First-principles data

HSE gives CaIrO3-type Al2O3 (Cmcm) a theoretical minimum direct band gap of 6.57 eV, a crystal density of 4.17 g/cm^3 and an E_compound − E_competing phases of 292 meV per atom. As measured, Al2O3 (hR10, R-3c) has a band gap of 8.7 eV (ceramic, >99% purity). As measured, Al2O3 (phase not stated) has a density of 3.96 g/cm³ (whiskers).

r²SCAN predicts that SrGe2O5 (P-1) has a net magnetic moment μ of 0.00 μB/atom.

r²SCAN gives Tc3Al2Si4 (C2, monoclinic) a V/N of 13.2 Å^3/atom.

r²SCAN predicts that LaNb3Pb (P4/nmm, tetragonal) has a crystal density of 8.49 g/cm^3, an E_compound − E_competing phases of 149 meV per atom, a cohesive energy per atom of 5.38 eV per atom and a DOS at EF of 0.96 per eV per atom.

GGA-PBEsol gives SrPb2Sn (P4/mmm) (wavelength: 532, thickness: 10) a lowest principal plasma energy of 4.20 eV, a reflectance at 532 nm of 80 %, a Q_LSP (−ε′/ε″) at 532 nm of 1.73, a CIE 1976 lightness (L*) of 92, a redness (a*) of 1 and a b* of 2.

r2SCAN, of the electrons alone, at long wavelengths predicts that LiF has a birefringence magnitude of 0.000 and a refr. index of 1.413. As measured, it has a refractive index of 1.3791 (at 1970.1 nm, 293 K).

r2SCAN+rVV10 predicts that InSeBr (R3m, rhombohedral) has a net magnetic moment μ of 0.00 μB/atom.

r2SCAN+rVV10 gives Cd3SnTe (P3m1, trigonal) a formation energy of -0.07 eV per atom.

GGA-PBE gives Mo3Rh (Pm-3n, cubic) a crystal density of 10.52 g/cm^3, an E_compound − E_competing phases of 100 meV per atom, a cohesive energy per atom of 6.17 eV per atom and a DOS at EF of 1.47 per eV per atom.

the Bethe-Salpeter equation (on r2SCAN's bands) gives Rb2CeCl6 (Fm-3m, cubic) an Eb^BSE (lowest singlet exciton) of 1.835 eV, an energy offset ΔE of the lowest optically bright exciton from the lowest singlet state of 298 meV, a total oscillator strength f_tot of the first bright exciton of 0.24 per nm³ and a singlet–triplet exchange splitting of the lowest exciton of 60.7 meV.

r²SCAN predicts that BaPtCdIn2 (I4mm, tetragonal) has a V/N of 26.8 Å^3/atom.

DD-r2SCANH with spin-orbit coupling predicts that CaTa2O6 (P-3, trigonal) has an energy by which the lowest direct gap exceeds the band gap with the DD-r2SCANH functional of 0.02 eV.

a calculation of effective masses (r2SCAN on HSE06's structure, without spin-orbit coupling) predicts that NaAlSe2 (I-42d, tetragonal) has an average effective mass of holes with the r²SCAN functional of 1.12 m₀, a conduction-band density of states effective mass of 0.25 m₀, a smallest principal value of the conduction-band effective mass tensor of 0.25 m₀, a heaviest principal electron mass of 0.26 m₀, a splitting between the lowest and next conduction bands at the conduction band minimum of 0.70 eV and a density of states effective mass of holes mdh of 1.14 m₀.

GGA-PBEsol gives Na2MgIn4 (I4/mmm, tetragonal) a ρph(300 K) along the most conductive axis of 8.79 μΩ·cm, a resistivity anisotropy ρ_max/ρ_min of 4.49, a Ziman resistivity ρe-ph at T = 77 K of 2.56 μΩ·cm, a phonon-limited temperature coefficient of resistivity α (300 K) of 0.34 % per K, an electron momentum relaxation time at 300 K (Drude model) of 10.2 fs and an unscreened plasma energy ħω_p calculated with the PBEsol functional of 6.36 eV.

r²SCAN gives Ta6NbAl (Pmm2, orthorhombic) a net transport spin polarization along the majority-spin direction of 0.0 %, a minimum plasma frequency over all directions of 2.69 eV, a largest plasma energy ħω_p along any direction of 2.80 eV, a ρλ of 19.4 10⁻¹⁶ Ω m², a ρλ along the best axis of 19.0 10⁻¹⁶ Ω m² and a resistivity × electron MFP, worst axis of 19.9 10⁻¹⁶ Ω m².

r²SCAN predicts that LuSF (P4/nmm, tetragonal) has a V/N of 15.3 Å^3/atom. In experiments on LuSF (R-3m), the volume is 18.72 Å³/atom (diffraction).

r2SCAN+U predicts that LiMnBr4 (I-4, tetragonal) has a maximum on-site magnetic moment of 3.92 μB, a magnetic polarization J of 0.00 T and an energy advantage of parallel spin alignment over the best alternative arrangement of -2 meV per magnetic atom.

r2SCAN+rVV10 gives KSrAu2Sb2 (P-3m1, trigonal) a crystal density of 7.11 g/cm^3, an E_compound − E_competing phases of 2 meV per atom, a cohesive energy per atom of 3.41 eV per atom and a DOS at EF of 0.21 per eV per atom.

r2SCAN+rVV10 gives B2O3 (P63/mcm) a net magnetic moment μ of 0.00 μB/atom.

r²SCAN gives CaCoSn3 (Pm-3m, cubic) a crystal density of 6.07 g/cm^3, an E_compound − E_competing phases of 319 meV per atom, a cohesive energy per atom of 3.33 eV per atom and a DOS at EF of 0.46 per eV per atom.

HSE gives LiMg2AlTe4 (I-4, tetragonal) a theoretical minimum direct band gap of 3.06 eV.

r²SCAN predicts that YCuZnP2 (P3m1, trigonal) has a formation energy of -0.91 eV per atom.

PBEsol, with HSE06's band energies predicts that WB2Se2S2 (P3m1, trigonal) (carriers: holes) has a hole mobility along the highest-mobility axis (full matrix elements) of 910 cm2/V·s, a μh (basal plane) of 910 cm2/V·s, a c-axis hole mobility (tetragonal, trigonal or hexagonal crystal) of 22 cm2/V·s, a weighted hole mobility μ(m*_DOS/me)^(3/2) of 650 cm2/V·s, a momentum relaxation time τm for holes of 240 fs and a magnitude of the Seebeck coefficient at a hole concentration of 10¹⁸ cm⁻³ in that model of 440 μV/K.

HSE gives TlCdF3 (Pm-3m) a formation energy of -2.11 eV per atom.